{"formula": "Zn9Cd3Tl8Te16", "sg": "P2", "xc": "r2SCAN", "E_form [eV/atom]": -0.44}
{"formula": "Bi3Sr", "sg": "C2/m", "xc": "r2SCAN", "E_form [eV/atom]": -0.41}
{"formula": "GaZr2", "sg": "I4/mcm", "xc": "r2SCAN", "E_form [eV/atom]": -0.53, "lab value": "formation enthalpy = -160 kJ/mol (give or take 0.022, by direct synthesis calorimetry)"}
{"formula": "ZnMgCl4", "sg": "P2/m", "xc": "r2SCAN", "E_form [eV/atom]": -1.75}
{"formula": "Nb4BeLi2O8", "sg": "R-3m", "xc": "r2SCAN", "E_form [eV/atom]": -2.60}
{"formula": "CoBe3S4", "sg": "I-42m", "xc": "r2SCAN", "E_form [eV/atom]": -1.00}
{"formula": "silicon arsenide", "sg": "P2_1/m", "xc": "r2SCAN", "E_form [eV/atom]": -0.08}
{"formula": "Ba3Pd2S", "sg": "Cmmm", "xc": "PBEsol", "E_form [eV/atom]": -1.01}
{"formula": "SnIn6S8", "sg": "Fm-3m", "xc": "r2SCAN+rVV10", "E_form [eV/atom]": -0.57}
{"formula": "Al4GeSiTe2", "sg": "I-42m", "xc": "r2SCAN+rVV10", "E_form [eV/atom]": -0.21}
{"formula": "Ti6PbTe", "sg": "Pm-3", "xc": "r2SCAN+rVV10", "E_form [eV/atom]": -0.28}
{"formula": "RuNiTaB2", "sg": "Imm2", "xc": "r2SCAN", "E_form [eV/atom]": -0.56}
{"formula": "Lu2CrTaO7", "sg": "Imma", "xc": "r2SCAN+U", "E_form [eV/atom]": -3.36}
{"formula": "ZnB4P4", "sg": "R-3m", "xc": "r2SCAN", "E_form [eV/atom]": -0.29}
{"formula": "Cd3Te2S", "sg": "Cc", "xc": "r2SCAN", "E_form [eV/atom]": -0.63}
{"formula": "PtRuW6", "sg": "Pm-3", "xc": "r2SCAN", "E_form [eV/atom]": 0.08}